[the learned potential PET-MAD (on structures that it relaxed and DFT didn't)] Cr3Cs2O12Th in R3, ion: Cs, by: vacancy: activation energy for Cs vacancy hopping (machine-learned force field) = 0.71 eV, activation energy for cesium migration in all three dimensions by the vacancy mechanism, from a machine-learned interatomic potential = 0.71 eV
[r2SCAN meta-GGA] monoclinic indium digermanate: mean atomic volume = 13.0 Å3/atom; vs experiment: volume = 12.73 Å³/atom (300 K, diffraction)
[DFT (PBE)] Ba2MnNbO6 in I4/mmm: theoretical band gap Eg = 0.64 eV
[r2SCAN+rVV10] Tl2MgSnSe4 in I-42m: D_calc = 6.54 g/cm^3, cohesive energy per atom = 3.33 eV/atom
[r2SCAN meta-GGA] PdSbU in P63mc: E_form = -0.77 eV/atom
[r2SCAN meta-GGA] Al3B10Cu2Ti4 in Cmmm, treated as non-magnetic: D_calc = 4.70 g/cm^3, cohesive energy per atom = 5.94 eV/atom, electronic density of states at the Fermi level N(EF) = 0.162 per eV per atom
[r2SCAN linear response] NiO in P63/mmc, transition: Néel: Weiss constant θ from linear-response Jij = -467 K, magnon band width W_mag (linear-response method) = 177 meV, spin-wave velocity vsw from linear-response theory = 55.0 km/s; vs experiment: NiO (Fm-3m): Curie-Weiss temperature = -1310 K, highest magnon energy = 117 meV (roughly, at 78 K, by inelastic neutron scattering, on a crystal with four domains)
[r2SCAN+rVV10] Na3Mo2Br9 in Cm: magnetization M = 0.00 μB per atom
[r2SCAN+U] LiCo2CrO4 in P2/m: maximum local magnetic moment = 2.61 Bohr magnetons, magnetization = 1.44 T, energy gain of the FM state over the most stable alternative spin configuration = 14.8 meV per magnetic atom
[HSE06 hybrid DFT] AgCl6Rb2Y in Fm-3m: theoretical band gap Eg = 5.17 eV
[r2SCAN meta-GGA] AsZr3 in I-4: magnetization M = 0.00 μB per atom
[r2SCAN meta-GGA] rubidium metavanadate in P21/m, treated as non-magnetic: D_calc = 3.27 g/cm^3, cohesive energy per atom = 5.29 eV/atom